GFN1-xTB (tight binding) gives zinc-blende GaN (biaxially strained by -2.4% in the (001) plane) a V/N of 12.6 Å³/atom. Experiment gives unstrained GaN (P63mc) a volume of 11.52 Å³/atom (diffraction).
PBEsol predicts that elpasolite Cs<sub>2</sub>NaScCl<sub>6</sub> has a V/N of 28.2 Å³/atom.
MACE-MPA-0 (machine-learned potential) predicts that ReO3-type WO<sub>3</sub> has a V/N of 14.4 Å³/atom. Measurements on WO3 (P21/c) find a volume of 13.24 Å³/atom (diffraction).
PBEsol gives calcite-type ZnCO<sub>3</sub> (-1.2% [0001] uniaxial strain) a V/N of 9.3 Å³/atom. In experiments on unstrained ZnCO3 (R-3c), the volume is 9.39 Å³/atom (diffraction).
PBEsol gives monoclinic Au<sub>2</sub>CuSn (space group C2/m, #12) (at p = 0.5 GPa) a V/N of 17.4 Å³/atom.
PBE predicts that orthorhombic Pb<sub>2</sub>Zr<sub>2</sub>N<sub>3</sub>Cl<sub>3</sub> (space group Pmm2, #25) has a V/N of 21.1 Å³/atom.
MACE-MPA-0 (machine-learned potential) gives orthorhombic Na<sub>12</sub>In<sub>2</sub>CuAgO<sub>8</sub> (space group Amm2, #38) a V/N of 18.6 Å³/atom.
PET-OMat-S (machine-learned potential) predicts that A15 Nb<sub>3</sub>Al (-0.5% [110] uniaxial strain) has a V/N of 17.7 Å³/atom.